Q: What does DFT (r2SCAN) give for Ga$_6$P$_2$AsSb$_3$ (P3m1, trigonal) (+3.6% uniaxial strain along [0001], other dimensions held) (remark: without LO-TO splitting)?
A: The top optical phonon is 333 cm-1.

Q: What does SevenNet-0 (machine-learned potential) give for zinc-blende boron phosphide (remark: without LO-TO splitting)?
A: The top optical phonon is 574 cm-1.
When it is measured, the highest zone-centre phonon is 794 cm⁻¹ (zinc blende, 300 K, Raman scattering).

Q: What does DFT (PBEsol) give for Ti$_3$Pt (Pm-3n, cubic) (+4.5% shear strain between [001] and [110]) (remark: without LO-TO splitting)?
A: The top optical phonon is 314 cm-1.

Task: estimate the DFT (r2SCAN) result for Sr$_2$GeS$_4$ (P2$_1$/m, monoclinic) (remark: without LO-TO splitting).
Answer: top optical phonon 415 cm-1

Q: What does PET-OMAD-S (machine-learned potential) give for L12 Pt3In (Pm-3m) (+0.75% uniaxial strain along [111]) (remark: without LO-TO splitting)?
A: The top optical phonon is 184 cm-1.

Q: What does DFT (PBEsol) give for Pb5Si3 (Cm) (remark: without LO-TO splitting)?
A: The top optical phonon is 288 cm-1.

Q: What does DFT (PBEsol) give for YHf$_2$Al$_6$ (P6/mmm, hexagonal) (remark: without LO-TO splitting)?
A: The top optical phonon is 433 cm-1.

Q: What does hybrid DFT (HSE06) give for C40 vanadium disilicide (P6$_2$22, hexagonal) (remark: without LO-TO splitting)?
A: The top optical phonon is 449 cm-1.